According to PBE, cubic ZrAl3 has a volume of 17 Å³ per atom. Experiment gives ZrAl3 (I4/mmm) a volume of 17.34 Å³/atom (diffraction).
At the r2SCAN level, LaRhGa3 (I4mm) shows a volume of 20 Å³ per atom.
According to r2SCAN, Ti2AlC MAX phase (P63/mmc) has a volume of 14 Å³ per atom.
According to LDA, Heusler TiNi2Ga (Fm-3m) has a volume of 12 Å³ per atom. As measured, it has a volume of 12.71 Å³/atom (diffraction).
At the PET-OMAD-S (machine-learned potential) level, K2PdC2 (P-3m1) shows a volume of 23 Å³ per atom.
At the PET-OMAD-S (machine-learned potential) level, AgHF2 (R-3m) shows a volume of 14 Å³ per atom.
At the r2SCAN level, AlB2-type TaB2 (P6/mmm) (at 4 GPa) shows a volume of 9 Å³ per atom. In the lab, TaB2 (P6/mmm) at ambient pressure shows a volume of 8.93 Å³/atom (diffraction).
According to PBEsol, AlB3P4 (P-43m) has a volume of 14 Å³ per atom.
At the r2SCAN level, CaZn2Sb2 (P-3m1) (at 1.5 GPa) shows a volume of 25 Å³ per atom. Measurements on CaZn2Sb2 (P-3m1) at ambient pressure find a volume of 25.50 Å³/atom (diffraction).
At the PBEsol level, AuAg2Sn (P3m1) shows a volume of 19 Å³ per atom.
According to PET-MAD-S 1.6+D3(BJ) (machine-learned potential), CdGeN2 (R-3m) has a volume of 11 Å³ per atom.
According to PBEsol, Al3InP4 (P-43m) has a volume of 22 Å³ per atom.